DFT results

[DFT-LDA] hexagonal diamond silicon, +1% axial strain in the [1-100] direction (remark: without LO-TO splitting): highest optical phonon frequency at Γ = 513 cm^-1 [expt.: unstrained Si (4-layer polytype, P63/mmc): highest zone-centre phonon 516 cm⁻¹ (powder, Raman at room temperature)]
[DFT (PBEsol)] hexagonal CuIr [P-6m2], -2.25% [1-100] uniaxial strain, lateral dimensions fixed (remark: without LO-TO splitting): highest optical phonon frequency at Γ = 258 cm^-1
[DFT (PBEsol)] tetragonal N2NbZr [P4/mmm], at the lattice parameters of HfZrN2 (remark: without LO-TO splitting): highest optical phonon frequency at Γ = 490 cm^-1
[DFT (PBEsol)] rhombohedral CaFNSr [R3m], (0001)-plane biaxial strain: +1% (remark: without LO-TO splitting): highest optical phonon frequency at Γ = 442 cm^-1